Computed values

With r2SCAN, we obtain for Cd2HgS2Te in #44 (+1.5% biaxial strain in the (010) plane) a theoretical band gap of 0.49 eV.
With PET-OMat-S (machine-learned potential), we obtain for Co2PtNiAl2 in #99 a lowest optical phonon at the zone centre (negative if imaginary) of 105.8 cm⁻¹.
Calculations on Y2HfAs3 in #164 (on the lattice of Y2HfP3) with LDA (VWN) yield a density of states within about 0.2 eV of the Fermi level of 0.275 states/eV per atom.
With rSCAN, we obtain for TlAl3P4 in #156 (remark: doubtful: it includes the strain energy of another functional's geometry) an energy of formation of -0.51 eV per atom.
Calculations on YAlSi in P4/nmm with HSE06 yield a theoretical band gap of 0.00 eV.
Calculations on ScYPt2 in #123 with LDA+SOC yield a density of states within about 0.2 eV of the Fermi level of 0.645 states/eV per atom and a mean Fermi velocity of 5.632 10⁵ m/s.
Calculations on NaLaLiInCl6 in #146 with PET-OMAD-S (machine-learned potential) yield a volume of 27.3 Å³ per atom.
Calculations on lithium zinc arsenide in #186 with PBEsol yield an energy of formation of -0.49 eV per atom.
Calculations on cubic Hf3N4 in I-43d with HISS+SOC yield a theoretical band gap of 2.33 eV. In experiments on it, the band gap is 2.05 eV (soft X-ray absorption and emission spectroscopy).
Calculations on cobalt(II) pyrophosphate in #12 with SCAN+rVV10 yield a volume of 10.6 Å³ per atom. In experiments on Co2P2O7 (C2/m), the volume is 11.36 Å³/atom (298 K, diffraction).
Calculations on YAg in #194 with r2SCAN yield a volume of 26.8 Å³ per atom. Experimentally, YAg (Pm-3m) has a volume of 23.70 Å³/atom (diffraction).
With PBEsol, we obtain for Pt2AuMg3 in P4/mmm (at 3 GPa) a volume of 15.6 Å³ per atom.
Calculations on magnesium silicon arsenide in #33 with PET-MAD-S 1.6 (machine-learned potential) (remark: without LO-TO splitting) yield a top optical phonon of 400 cm⁻¹.
Calculations on Ca3GeO in #74 with r2SCAN0 yield a volume of 20.8 Å³ per atom. In the lab, Ca3GeO (Pm-3m) shows a volume of 21.14 Å³/atom (diffraction).
With r2SCAN, we obtain for ScZr3N4 in #65 an energy of formation of -2.03 eV per atom.
With r2SCAN, we obtain for Pt3Mg in #221 an energy of formation of -0.63 eV per atom. In the lab, it shows a formation enthalpy of -178 kJ/mol (at 298 K, by solution calorimetry).
Calculations on dipotassium peroxide in #136 with WC yield a theoretical smallest direct gap of 1.807 eV.
Calculations on Hf3TaRh2 in #123 with PET-MAD-S 1.6 (machine-learned potential) yield an energy of formation of -0.59 eV per atom.
Calculations on Hf2MoPt in #123 with r2SCAN yield a resistivity from phonons at 300 K (in the basal plane) of 15.04 μΩ cm, a resistivity from phonons at 300 K (along c) of 22.30 μΩ cm, an electron-phonon coupling constant λ of 0.393 and an electrons' mean free path at 300 K of 8.176 nm.
With PBEsol, we obtain for Ga4AlN5 in R3m a lowest optical phonon at the zone centre (negative if imaginary) of 87.85 cm⁻¹, a mean electronic relative permittivity of 5.665, a mean lattice thermal conductivity at 300 K of 119.6 W/(m K), a lattice thermal conductivity across the c axis at 300 K of 137.4 W/(m K), a mean lattice thermal conductivity at 300 K with a single isotope of each element of 135.5 W/(m K) and a long-wavelength refractive index (mean over directions) of 2.380. In experiments on Al0.2Ga0.8N (alloy, P63mc), the electronic permittivity is 4.65 (film, along c, strained on GaN, infrared reflectance fit).
With HSE06, we obtain for Cs3ClI2 in P-3m1 an energy of formation of -1.85 eV per atom.
With rVV10, we obtain for ordered AlOI0.75Br0.25 in #8 an energy of formation of -2.08 eV per atom.
With r2SCAN, we obtain for MgZn2SeTe2 in #44 (+4.5% shear strain between [100] and [010]) a mean distance to the nearest neighbour of 2.547 Å, a shortest distance from Zn to its first shell of neighbours of 2.472 Å and a longest distance from Zn to its first shell of neighbours of 2.652 Å.
With r2SCAN, we obtain for AgInSb in P4/nmm a density of 7.511 g/cm³, a mean distance to the nearest neighbour of 2.904 Å, a lattice constant a of 4.779 Å, a lattice constant c of 6.668 Å and a mean distance from the Ag site to its 8 nearest neighbours of 2.914 Å.
With r2SCAN, we obtain for CdB2PbO6 in R-3 a lowest optical phonon at the zone centre (negative if imaginary) of 116.2 cm⁻¹, a mean electronic relative permittivity of 4.085, a long-wavelength refractive index (mean over directions) of 2.021 and a birefringence (extraordinary less ordinary index) of -0.217.
With HSE06, we obtain for YPd6Al in #123 a density of states within about 0.2 eV of the Fermi level of 0.413 states/eV per atom.
With PBEsol, we obtain for CaPtN in #131 (+3% biaxial strain in the (110) plane) a lowest optical phonon at the zone centre (negative if imaginary) of 54.36 cm⁻¹.
With LDA, we obtain for Sn2Si2Ge3C in #35 an energy of formation of 0.34 eV per atom.
Calculations on AcSBr in P4/nmm (+1.2% uniaxial strain along [001]) with r2SCAN+SOC yield a volume of 32.3 Å³ per atom.
Calculations on NbAuAl2 in #123 (+2% biaxial strain in the (100) plane) with rMS-RPBEl yield a theoretical band gap of 0.00 eV.
With PBEsol, we obtain for Zr2MoSi6 in #21 a volume of 15.1 Å³ per atom.
With r2SCAN, we obtain for LaAgGa2Al in #119 an energy of formation of -0.57 eV per atom.